crystal, space group, system, functional, remark, result, expt.
T′-neodymium cuprate, -, -, HSE06+D3, in its own antiferromagnetic order; 4f moments left out, net magnetic moment μ 0.0 Bohr magnetons per atom, -
CuHgSe2O6, "P21/c, no. 14", -, vdW-DF-cx, -, Cu spin magnetic moment ms 0.58 Bohr magnetons, -
wurtzite zinc(II) sulfide, -, -, revPBE, -, volume 21 Å³ per atom, volume 19.81 Å³/atom (diffraction)
CeTl2P2S7, "P21/c, no. 14", -, r2SCAN, -, net magnetic moment μ 0.1 Bohr magnetons per atom, -
hcp zinc, -, -, "r²SCAN+rVV10, Reuss's bound, as under hydrostatic pressure", -, incompressibility 76 GPa, "bulk modulus 69.4 GPa (hcp, polycrystal, 293 K)"
cubic zirconium tungstate, "P213, no. 198", -, PBE+U, -, ΔEf -2.6 eV atom⁻¹, -
C15 Co2Hf, -, -, MS2, -, Hf spin magnetic moment ms 0.08 Bohr magnetons; Co spin magnetic moment ms 0.96 Bohr magnetons, -
Hg6Cs2S7, "P42nm, no. 102", -, PBEsol, -, ΔEf -0.5 eV atom⁻¹, -
skutterudite iridium triarsenide, -, -, OFR2, -, computed band gap Eg 0.3 eV, -
Be (beryllium), "P63/mmc, no. 194", -, "r²SCAN, harmonic", without LO-TO splitting, highest-frequency Γ mode without LO–TO splitting 709 1/cm, -
monoclinic nickel(II) tungstate, -, -, vdW-DF3-opt2, -, volume 11 Å³ per atom, volume 10.65 Å³/atom (diffraction)
TlPbI3 (thallium lead iodide), "Cmcm, no. 63", -, HSE06, -, lattice parameter along the a axis 4.677 Å; lattice parameter b 15.458 Å; cell length c 11.900 Å, "a = 4.625, b = 14.885, c = 11.857 Å (diffraction, on the paper's own axes)"
mullite-type Mn2BiO5, -, -, HSE06+D3, -, C33 308 GPa; C44 88.4 GPa; C66 75.9 GPa, -
C14 Laves phase Fe2Ta, -, -, optB88-vdW, -, ΔEf -0.2 eV atom⁻¹, formation enthalpy -0.199 eV/atom (298 K)
La4FeSb2Se10, Pbcm, -, HSE06+D3, D3 may have made this false, computed band gap Eg 1.7 eV, -
zincospiroffite (Zn2Te3O8), -, -, HSEsol, -, static k value 16, "static permittivity 16.2 (monoclinic, ceramic, microwave)"
perovskite KMgF3, Pm-3m, -, MS2, -, incompressibility 77 GPa, "bulk modulus 75.6 GPa (perovskite, single crystal, 298 K, adiabatic, ultrasonic pulse)"
rocksalt yttrium antimonide, -, -, PBE+D3, -, C33 167 GPa; C44 23.1 GPa; C66 23.1 GPa, -
chalcopyrite cadmium germanium phosphide, -, -, HSEsol, -, ΔEf -0.1 eV atom⁻¹, formation enthalpy -97.2 kJ/mol
perovskite europium titanium oxide, "Pm-3m, no. 221", -, PBE, -, ΔEf -3.1 eV atom⁻¹, -
IrGe, "Pnma, no. 62", -, r²SCAN-L, -, volume 16 Å³ per atom, volume 15.37 Å³/atom (diffraction)
filled skutterudite Fe4CeP12, -, -, r2SCAN, -, ΔEf -0.6 eV atom⁻¹, -
CrB-type niobium monoboride, -, -, MS2, -, longitudinal sound velocity 8.57 km s⁻¹; transverse sound velocity vt 5.27 km s⁻¹; T_Debye 770 K, "Debye temperature 566 K (calorimetric, traces of Nb3B2, low-temperature specific heat)"
B31 nickel monosilicide, -, -, BEEF-vdW, -, volume 12 Å³ per atom, volume 12.10 Å³/atom (diffraction)
UO2 (uranium(IV) oxide), "Fm-3m, no. 225", -, vdW-DF3-opt2, -, ΔEf -3.5 eV atom⁻¹, "formation enthalpy -1084 kJ/mol (CaF2 type, 298 K)"
Bi4O9B2, "P21/c, no. 14", -, HSEsol, -, ion-clamped dielectric constant 4.78, -
trigonal strontium digermanide, -, -, optB86b-vdW, -, lattice parameter along the a axis 4.136 Å; cell length c 5.104 Å, "a = 4.104, c = 5.165 Å (experimental value quoted from Evers et al.)"
K2O2, Cmce, -, B3LYP, -, computed lowest direct bandgap 4.38 eV, -
tetragonal Heusler SnFeRh2, -, -, HSE06, -, volume 15 Å³ per atom, -
wittichenite Cu3BiS3, -, -, PBEsol, it relaxed far from the starting structure, lattice parameter along the a axis 6.319 Å; lattice parameter b 7.460 Å; cell length c 10.475 Å, "a = 6.716, b = 7.723, c = 10.395 Å (diffraction, on the paper's own axes)"
PtSe2 (platinum diselenide), "P-3m1, no. 164", r²SCAN-relaxed geometry, r²SCANh, -, computed band gap Eg 0.9 eV, "PtSe2 (1T, P-3m1): band gap 0.62 eV (film, bilayer, scanning tunneling spectroscopy)"
ZnEuGeS4, "Fddd, no. 70", -, LDA, -, lattice parameter along the a axis 11.899 Å; lattice parameter b 19.752 Å; cell length c 19.740 Å, "a = 12.234, b = 20.398, c = 20.682 Å (296 K, diffraction, on the paper's own axes)"